Computed values

PBE+D3(BJ) run on rhombohedral ClCu₃S₃Te (R3m, no. 160), biaxially strained by -2.4% in the (101̄0) plane finished: CBM effective mass = 0.35 m0
DFT (LDA) run on tetragonal Ge₂NaZn₂ (I4/mmm, no. 139), [001] axis strained uniaxially by -1% finished: D(E) averaged from about 0.2 eV below to about 0.2 eV above E_F = 0.186 states/eV per atom, energy relative to the unstrained structure = 0.933 meV/atom, stress along the uniaxial loading direction (positive for tension) = -1.337 GPa
DFT-PBE run on orthorhombic Ga₂Hg₃Zn₃ (Amm2, no. 38) (remark: doubtful: it includes the strain energy of another functional's geometry) finished: formation enthalpy = 0.13 eV per atom
HSE06@PBE run on W2Mo2S3Se5 (P3m1), at 8 GPa finished: calculated smallest direct gap = 2.101 eV
LAK run on tetragonal BiHf₂KS₆ (P4/mmm, no. 123) (remark: doubtful: it includes the strain energy of another functional's geometry) finished: formation enthalpy = -1.21 eV per atom
DFT-PBE run on orthorhombic Si₂TiZr (Pmm2, no. 25), P = 10 GPa finished: unit-cell parameter a = 3.716 Å, unit-cell parameter b = 3.833 Å, lattice parameter c = 4.272 Å, mass per unit volume = 5.329 g/cm³, mean NN distance = 2.669 Å, min. Ti–1NN distance = 2.669 Å
DFT-PBE run on rhombohedral KNbO3 (R3m) finished: mass per unit volume = 4.453 g/cm³, mean NN distance = 2.069 Å, unit-cell parameter a = 5.737 Å, lattice parameter c = 7.065 Å, average distance from the K site to its 6 nearest neighbors = 2.826 Å [experiment: KNbO3 (rhombic, Amm2): density 4.64 g/cm³]
MACE-MPA-0 (machine-learned potential) run on monoclinic Bi₂O₈WZr (C2, no. 5) finished: softest optical mode frequency at q = 0 (negative if unstable) = 59.87 1/cm
DFT-PBE run on tetragonal CuLi₃O₃ (P4₂/mnm, no. 136), biaxially strained by -1.5% in the (001) plane finished: mean atomic volume = 9.8 Å³/atom
SevenNet-l3i5+D3(BJ) (machine-learned potential) run on alpha-AlAsO₄ finished: mean atomic volume = 13.7 Å³/atom [experiment: volume 13.68 Å³/atom (diffraction)]
DFT-PBEsol run on C (Fd-3m), -1.5% biaxial strain in the (001) plane (remark: doubtful) finished: n_e − n_o = 0.045 [experiment: unstrained C (graphite, P63/mmc): size of the birefringence 0.5 (single crystal)]
DFT-PBE run on Hf₂S₈SnTi, freestanding sheet, uniaxial ΔL/L_0 = +1% along the in-plane direction orthogonal to a shortest lattice vector finished: CBM effective mass = 0.36 m0
DFT-PBE run on Bi4PO4Cl (C2/m), -1% biaxial strain in the (001) plane finished: mean atomic volume = 19.2 Å³/atom
DFT-PBE run on rhombohedral C₅Ta₃VW (R3m, no. 160) finished: mass per unit volume = 13.04 g/cm³, mean NN distance = 2.191 Å, unit-cell parameter a = 3.120 Å, lattice parameter c = 37.95 Å, average distance from the W site to its 6 nearest neighbors = 2.189 Å
PET-MAD-S 1.6 (machine-learned potential) run on tetragonal Ag₂Si₂Sr (I4/mmm, no. 139) (remark: without LO-TO splitting) finished: highest Γ-point phonon frequency = 408 1/cm
DFT (LDA) run on cubic NbO₃Sr (Pm3̄m, no. 221), P = 20 GPa finished: calculated E_g = 0.00 eV
DFT-PBEsol run on trigonal C₃NbTaTi (P3̄m1, no. 164), P3̄m1 atomic arrangement with 0% mixed pairs finished: mean atomic volume = 10.6 Å³/atom
r²SCAN+D3(BJ)-ATM run on hexagonal NbS₄W (P6̄m2, no. 187), biaxially strained by +4.5% in the (0001) plane finished: softest optical mode frequency at q = 0 (negative if unstable) = 22.01 1/cm
PBE+D3(BJ) run on trigonal Ga₃InS₂Se₂ (P3m1, no. 156), +3.6% (101̄0) biaxial strain, out-of-plane dimension fixed finished: directional harmonic mean hole mass ⟨1/m_h*⟩⁻¹ = 0.320 m0, energy relative to the unstrained structure = 11.78 meV/atom, average in-plane stress (tensile positive) = 2.065 GPa
SevenNet-0 (machine-learned potential) run on monoclinic GePt₂Ru₂Si₃ (Pm, no. 6) (remark: without LO-TO splitting) finished: highest Γ-point phonon frequency = 331 1/cm
DFT-PBEsol run on hexagonal AsCsI₂Sr₂ (P6̄m2, no. 187) (remark: doubtful) finished: ε_s = 10.2
PET-MAD-S 1.6 (machine-learned potential) run on trigonal AlGaN₂ (P3m1, no. 156), -3% (112̄0) biaxial strain, out-of-plane dimension fixed (remark: without LO-TO splitting) finished: highest Γ-point phonon frequency = 772 1/cm
LDA+SOC run on HfSTe, freestanding sheet, under an in-plane biaxial strain of +1.2% finished: D(E) averaged from about 0.2 eV below to about 0.2 eV above E_F = 0.206 states/eV per atom
SevenNet-l3i5 (machine-learned potential) run on rhombohedral Al₂N₅ScY₂ (R3m, no. 160) finished: softest optical mode frequency at q = 0 (negative if unstable) = 40.01 1/cm
MACE-MPA-0 (machine-learned potential) run on zinc-blende GaAs (F-43m), -1% biaxial strain in the (110) plane finished: softest optical mode frequency at q = 0 (negative if unstable) = 250.9 1/cm
DFT-PBEsol run on hexagonal NTa (P6₃/mmc, no. 194) finished: bulk elastic modulus = 364 GPa [experiment: NTa (phase not stated): bulk modulus 288 GPa]
DFT (r2SCAN) run on orthorhombic HfO₄W (Cmmm, no. 65), biaxially strained by -1% in the (001) plane finished: maximum distance from W to its first-shell neighbors = 2.051 Å, out-of-plane strain normal to (001) = 1.238 %
DFT-PBEsol run on MoPt (P-6m2), -3% biaxial strain in the (0001) plane finished: out-of-plane strain normal to (0001) = 2.304 %
DFT (LDA) run on monoclinic Ge₄SSe₃ (Pm, no. 6), [001] axis strained uniaxially by +0.5% finished: mean atomic volume = 21.1 Å³/atom
DFT (LDA) run on monoclinic HfNbO₄ (P2₁/c, no. 14) (remark: doubtful) finished: D(E) averaged from about 0.4 eV below to about 0.4 eV above E_F = 0.506 states/eV per atom
DFT-PBEsol run on Pd2Na (P63/mmc) (remark: doubtful: it includes the strain energy of another functional's geometry) finished: formation enthalpy = -0.07 eV per atom
PBE+U run on orthorhombic BaF₆Mn (Cmme, no. 67) finished: largest local magnetic moment (spin contribution) = 3.550 Bohr magnetons